{"compound": "ScInN2", "space_group": "P3m1", "system": "at 6 GPa", "method": "PET-OMat-S (machine-learned potential)", "volume [Å³/atom]": 14.6}
{"compound": "Fe5Si3", "space_group": "P63/mcm", "system": "-2% biaxial strain in the (0001) plane", "lab value": "unstrained Fe5Si3 (P63/mcm): volume 11.58 Å³/atom (diffraction)", "method": "CHGNet 0.3.0 (machine-learned potential)", "volume [Å³/atom]": 10.9}
{"compound": "ZrCoP2", "space_group": "P4/nmm", "system": "+2% uniaxial strain along [001]", "method": "PBE", "volume [Å³/atom]": 14.5}
{"compound": "SICl", "space_group": "R-3", "method": "PBEsol", "volume [Å³/atom]": 35.7}
{"compound": "cubic PbTiO3", "space_group": "Pm-3m", "system": "at 5 GPa", "lab value": "PbTiO3 (P4mm) at ambient pressure: volume 12.62 Å³/atom (298 K, diffraction)", "method": "CHGNet 0.3.0 (machine-learned potential)", "volume [Å³/atom]": 12.2}
{"compound": "Ru6MoNb", "space_group": "P4/mmm", "system": "+2% biaxial strain in the (001) plane", "method": "PBE", "volume [Å³/atom]": 14.7}
{"compound": "SnGe7C4", "space_group": "P3m1", "method": "GFN1-xTB (tight binding)", "volume [Å³/atom]": 16.5}
{"compound": "Ni4CoFe5", "space_group": "P2/m", "system": "+1% biaxial strain in the (001) plane", "method": "MEAM (force field)", "volume [Å³/atom]": 11.6}